Simulation summary

A (11-20) slab of YHfN2 (R-3m, #166) (d_slab = 4.9 Å) was studied in SevenNet-0 (machine-learned potential), where its surface energy per unit area equals 2.14 J m-2. Within HSE06 hybrid DFT, Se substituting for O (site 2 of 4) in Ga2GeO5 (Pnnm, #58) (1-in-20 replacement) is found to have a substitution energy of 3.95 eV. TaNb5Cd4 (Cmmm, #65) was studied in r2SCAN meta-GGA, where its E_form equals 0.10 eV per atom. Within HSE06 hybrid DFT, a neutral missing O atom in Cs3AuO (P6_3/mmc, #194) (periodic cell with 30 atoms) is found to have a calculated largest gap near E_F of 1.640 eV, a total magnetization of the cell of 2 μ_B and a maximum spin magnetic moment on a single atom of 0.023 μ_B. Within HSE06 hybrid DFT, a (100) slab of Si7C (I-42m, #121) (d_slab = 10.3 Å) is found to have an electron affinity χ of 4.49 eV. Within r2SCAN+SOC, a neutral missing Se atom (next to 3 In and 1 Mg) in MgIn5Se8 (I-4m2, #119) (periodic cell with 28 atoms) is found to have a density of states N(E) averaged over approximately E_F ± 0.4 eV of 0.194 states/eV per atom. Hf4NiSi (I422, #97) was studied in DFT (PBEsol), where its density of states N(E) averaged over approximately E_F ± 0.4 eV equals 1.048 states/eV per atom. Within MS-PBEl, LaYAgCu (F-43m, #216) is found to have a density of states N(E) averaged over approximately E_F ± 0.2 eV of 0.706 states/eV per atom and a mean Fermi speed of 4.189 10⁵ m/s. Within r2SCAN meta-GGA, Pb2CdSnTe4 (R3m) is found to have a conduction-band effective mass of 0.14 mₑ. The (010) surface of AgCdInSe3 (Cm) (4.3 Å film) was studied in MACE-MPA-0+D3(BJ) (machine-learned potential), where its surface energy per unit area equals 0.40 J m-2. Within r2SCAN meta-GGA, a neutral Se self-interstitial in Ta2W2Se7Te (Pm, #6) (periodic cell with 24 atoms) is found to have a density of states N(E) averaged over approximately E_F ± 0.4 eV of 0.327 states/eV per atom. Within TM, a neutral Pt-on-Al antisite in Pt5AlSi (P4/mmm) (28-atom cell, from the pure elements) (remark: doubtful: it includes the strain energy of another functional's geometry) is found to have a formation energy E_f of 3.12 eV. Within DFT (PBEsol), a (10-11) slab of YAgSSe (R-3m, #166) (d_slab = 11.2 Å) is found to have an electron affinity χ of 3.85 eV. Within r2SCAN+SOC, a (10-10) slab of Y3AuAl3Si2 (P-62m, #189) (d_slab = 17.9 Å) is found to have a surface energy per unit area of 1.11 J m-2. A free-standing 2D crystal of FeCoPI (Pmm2, #25) (2 ML) was studied in DFT-LDA, where its density of states N(E) averaged over approximately E_F ± 0.2 eV equals 0.605 states/eV per atom. A (110)-oriented film of Ti3WIr2 (≈9-Å-thick layer, film plane {110} in the underlying cubic frame, outermost Ir exchanged for Co) was studied in DFT (PBEsol), where its mean nearest-neighbor separation equals 2.518 Å, its height difference Δz between the highest and lowest atoms equals 6.466 Å and its nearest-neighbour separation between a substitutional atom and the host film equals 2.337 Å. Within r2SCAN meta-GGA, the (110) surface of TiMo3 (Fm-3m) (8.8 Å film) is found to have a surface energy per unit area of 2.71 J m-2. P substituting for Se (site 1 of 2) in Y4ZnSe3 (I4/mmm) (1 in 12) was studied in r2SCAN meta-GGA, where its density of states N(E) averaged over approximately E_F ± 0.4 eV equals 0.483 states/eV per atom. A (001) slab of K2HgTe2 (C2/m, #12) (d_slab = 8.4 Å) was studied in HSE06+BSE, where its lowest direct exciton binding energy equals 1.486 eV and its E_opt (first bright exciton) equals 1.622 eV. Within PET-MAD-S 1.6 (machine-learned potential), Cd2ZnS2Te (Imm2) is found to have an E_form of -0.74 eV per atom. Within r2SCAN meta-GGA, a neutral interstitial O atom in CaAuBi2 (P4/nmm, #129) (32-atom host supercell, chemical potentials taken from the elemental phases) is found to have a formation energy E_f of -2.03 eV. Within r2SCAN meta-GGA, Ti3Co (Cmcm) is found to have a unit-cell edge length a of 2.889 Å, a b of 10.01 Å and a unit cell dimension c of 8.469 Å. Measurements on KNbO3 (orthorhombic perovskite, Amm2) find a formation enthalpy of -1336 kJ/mol (powder, 298 K, oxide melt solution calorimetry with thermochemical cycle). KNbO3 (R-3, #148) was studied in MS0 (remark: doubtful: it includes the strain energy of another functional's geometry), where its E_form equals -2.72 eV per atom. In3AlAs2Sb2 (P1, #1) was studied in r2SCAN meta-GGA, where its unit-cell edge length a equals 4.396 Å, its b equals 7.598 Å and its unit cell dimension c equals 7.640 Å. Within HSE06 hybrid DFT, Zr6C2N3O (C2/m, #12) is found to have a calculated band gap of 0.00 eV. Within DFT-LDA, WMoGe4 (Cmmm, #65) is found to have a density of states N(E) averaged over approximately E_F ± 0.2 eV of 0.274 states/eV per atom. Within r2SCAN meta-GGA, Mg2ZrIr3 (Cmmm, #65) is found to have a unit-cell edge length a of 4.485 Å, a b of 13.43 Å, a unit cell dimension c of 6.272 Å, a crystal density of 12.59 g cm⁻³, a mean nearest-neighbor separation of 2.709 Å and a min. internuclear distance of 2.703 Å. A neutral Se-on-Te antisite in Zn4Se3Te (I-42m) (32-atom cell, from the pure elements) was studied in mBEEF (remark: doubtful: it includes the strain energy of another functional's geometry), where its formation energy E_f equals -0.57 eV. Within PBEsol+DMFT, Sb substituting for Mo in D019 MoCo3 (1-in-6 replacement) is found to have a highest long-lived on-site d-electron moment in the paramagnetic (PM) phase of 0.275 μ_B and a largest instantaneous d-electron local moment of 1.779 μ_B. Within r2SCAN meta-GGA, a (010) slab of SrPt2InSb (P2_1/m, #11) (d_slab = 6.8 Å) is found to have an E_vac − E_F of 3.82 eV. Within DFT (PBEsol), a neutral missing Pd atom (site 1 of 4) in ZrPd9Sb2 (P4/mmm, #123) (periodic cell with 24 atoms) is found to have a density of states N(E) averaged over approximately E_F ± 0.4 eV of 0.478 states/eV per atom. GaAlSSe2 (Cc, #9) was studied in HSE12s+SOC, where its calculated band gap equals 3.27 eV.